GGA-PBEsol predicts that Cr6RuPd (Pm-3) has a lattice constant a of 4.593 Å, a density of 8.904 g/cm³, a mean distance to the nearest neighbour of 2.285 Å and a mean distance from Cr to its 14 nearest neighbours of 2.669 Å. HSE predicts that Rh incorporated on the Cu sublattice (RhCu) in delafossite YCuO2 (R-3m) (25% Rh substitution) has a lattice constant a of 3.544 Å, a lattice constant c of 17.19 Å, a mean distance from the doped site to its 2 nearest neighbours of 1.902 Å and a change in volume per atom of 1.636 %. r²SCAN predicts that CaAg2In5 (Immm) has a lattice constant a of 4.349 Å, a lattice constant b of 8.266 Å and a lattice constant c of 10.88 Å. GGA-PBEsol predicts that a (100) film of MgZrSb (about 11 Å thick (on the ordered crystal's own axes)) has a lattice constant a of 4.306 Å, a lattice constant b of 7.344 Å, a mean distance to the nearest neighbour of 2.912 Å and a height between the outermost atoms of 8.940 Å. r²SCAN predicts that Zr substituting for Sc in Sc3VO6 (R-3) (8.33% Zr) has a lattice constant a of 8.846 Å, a lattice constant c of 10.27 Å, a mean distance from the doped site to its 6 nearest neighbours of 2.108 Å and a change in volume per atom of 1.027 %. HSE predicts that In incorporated on the Ag sublattice (InAg) in AgNCO (R-3) (1/6 substitution) has a lattice constant a of 16.93 Å, a lattice constant c of 5.826 Å, a mean distance from the doped site to its 2 nearest neighbours of 2.556 Å and a change in volume per atom of 11.92 %. r²SCAN gives Ga incorporated on the Si sublattice (GaSi) in Pt3Si (Pnma) (1/8 substitution) a lattice constant a of 5.635 Å, a lattice constant b of 7.634 Å, a lattice constant c of 5.530 Å, a mean distance from the doped site to its 6 nearest neighbours of 2.522 Å and a change in volume per atom of 0.166 %. As measured, NbS2 (P-3m1) has a = 3.42, c = 5.938 Å (film, 293 K, synchrotron powder XRD). r2SCAN+D3(BJ) predicts that 1T-niobium(IV) sulfide has a lattice constant a of 3.371 Å and a lattice constant c of 5.882 Å. r²SCAN gives Pb incorporated on the Pt sublattice (PbPt) in fluorite-type PtSn2 (Fm-3m) (1/8 substitution) a lattice constant a of 6.596 Å, a mean distance from the doped site to its 8 nearest neighbours of 3.058 Å and a change in volume per atom of 5.433 %. r²SCAN gives Sb incorporated on the Se sublattice (SbSe) (site 2 of 2) in Pb2SeTe (P2/m) (1/6 substitution) a lattice constant a of 7.778 Å, a lattice constant b of 4.478 Å, a lattice constant c of 11.10 Å, a mean distance from the doped site to its 6 nearest neighbours of 3.151 Å and a change in volume per atom of 0.450 %. r²SCAN gives Mg3AlB8 (P6/mmm) a lattice constant a of 3.050 Å and a lattice constant c of 13.68 Å. GGA-PBEsol predicts that NbFeB4 (P6/mmm) has a lattice constant a of 3.090 Å and a lattice constant c of 5.787 Å.